Simulation summary

| Crystal | Symmetry | Case | Theory | Remark | Theoretical band gap [eV] | lab value |
|---|---|---|---|---|---|---|
| SrLi2O2 | I41/amd | - | PBE0 | - | 5.33 | - |
| BaMgPH | P3m1, #156 | - | DFT-LDA | - | 1.69 | - |
| Pb<sub>2</sub>Hg<sub>2</sub>S<sub>3</sub>Se | R3m, #160 | - | hybrid DFT (HSE06) | - | 1.02 | - |
| Cr<sub>2</sub>Co | Fd-3m, #227 | - | HISS | - | 0.00 | - |
| RhIn<sub>2</sub> | Fm-3m, #225 | - | PBEsol+DMFT | - | 0.00 | - |
| Ca<sub>2</sub>La<sub>2</sub>Zn<sub>2</sub>Al | R3m, #160 | superlattice, 4/4 stacking | DFT (r2SCAN) | - | 0.00 | - |
| IrPtSi<sub>2</sub> | Pmc2<sub>1</sub>, #26 | superlattice, 3/3 stacking | DFT (PBEsol) | - | 0.00 | - |
| ordered In<sub>0.5</sub>Ga<sub>0.5</sub>P | P3m1, #156 | superlattice, 2/2 stacking | hybrid DFT (HSE06) | - | 1.58 | In0.5Ga0.5P (alloy, F-43m): band gap = 1.9 eV (298 K, direct, random alloy (disordered Ga/In)) |
| Cr3Si-type Nb<sub>3</sub>Pt | - | - | TPSS | - | 0.00 | band gap = 0 eV (A15, a metal, no gap) |
| WPd<sub>2</sub>Au | R-3m, #166 | - | PBEsol+DMFT | - | 0.00 | - |
| Ir<sub>2</sub>TeSeF<sub>2</sub> | P3m1, #156 | superlattice, 1/1 stacking | DD-r²SCANH | - | 1.90 | - |
| AuSF | C2/m, #12 | - | HISS+SOC | - | 0.00 | - |
| TaFe<sub>4</sub>Zn | F-43m, #216 | - | PBEsol+DMFT | - | 0.00 | - |
| CsRbMgCdSb<sub>2</sub> | Pm, #6 | superlattice, 2/2 stacking | DFT (PBEsol) | - | 0.23 | - |
| Ni<sub>3</sub>C | P6<sub>3</sub>22, #182 | - | DFT (r2SCAN) | - | 0.00 | - |
| RbBrF | I4/mmm, #139 | - | evGW@r²SCAN | - | 6.41 | - |
| Pd2NiPtSi2 | P-4m2 | 1 + 1 superlattice | hybrid DFT (HSE06) | - | 0.00 | - |
| TiGeO<sub>4</sub> | P2<sub>1</sub>, #4 | superlattice, 4/4 stacking | hybrid DFT (HSE06) | - | 5.55 | - |
| full-Heusler FeCo<sub>2</sub>Al | - | - | PBEsol+SOC | - | 0.00 | - |
| A15 Mo3Ge | Pm-3n | - | hybrid DFT (HSE06) | - | 0.00 | band gap = 0 eV (a metal, no gap) |
| LiAuSe | Cmcm, #63 | - | DFT (PBEsol) | doubtful: it relaxed to a cell whose proportions differ from the given one's by over 8% | 0.81 | - |
| NaLiTi<sub>2</sub>S<sub>4</sub> | P2/m, #10 | superlattice, 1/1 stacking | hybrid DFT (HSE06) | - | 0.00 | - |
| Cu<sub>4</sub>TiGeSe<sub>3</sub>S<sub>3</sub> | Cm, #8 | superlattice, 1/1 stacking | hybrid DFT (HSE06) | - | 0.86 | - |
| ordered Zr<sub>2</sub>Te<sub>0.5</sub>Se<sub>0.5</sub> | C2/m, #12 | - | DFT (PBEsol) | - | 0.00 | - |
| Th<sub>2</sub>SnPbS<sub>6</sub> | Pm, #6 | superlattice, 1/1 stacking | DD-r²SCANH | - | 1.83 | - |
| LaLuV2O8 | I-4m2 | 1 + 1 superlattice | hybrid DFT (HSE06) | - | 4.47 | - |
| LiPdCu<sub>6</sub> | P4/nmm, #129 | superlattice, 2/2 stacking | r²SCAN+SOC | - | 0.00 | - |
| ZnAsP | I2<sub>1</sub>2<sub>1</sub>2<sub>1</sub>, #24 | - | hybrid DFT (HSE06) | - | 1.29 | - |
| Ti<sub>6</sub>CN<sub>2</sub> | P-31m, #162 | - | HISS | - | 0.00 | - |
| Hf<sub>2</sub>Sc<sub>2</sub>IrNi<sub>2</sub>Zn | R-3m, #166 | superlattice, 2/2 stacking | DFT (r2SCAN) | - | 0.00 | - |
| B1 VC | - | - | hybrid DFT (HSE06) | - | 0.00 | band gap = 0 eV (NaCl type, a metal, no gap) |
| AlGaTe<sub>3</sub> | Imm2, #44 | superlattice, 1/1 stacking | SOGGA | - | 0.77 | - |